Calculated properties

MgIrGa (I4mm), +1% biaxial strain in the (001) plane by rSCAN → calculated electronic band gap 0.0 eV
Hg2V2O7 (C2/m) by TASK → calculated minimum vertical band gap 2.650 eV
AgAlTe2 (silver aluminum ditelluride) (P42/m) by PBEsol → volume 33 A^3/atom; vs experiment: AgAlTe2 (I-42d): volume 29.31 Å³/atom (diffraction)
Sr2C3 (Pnnm) by vdW-DF3-opt1 → E_f -0.1 eV/atom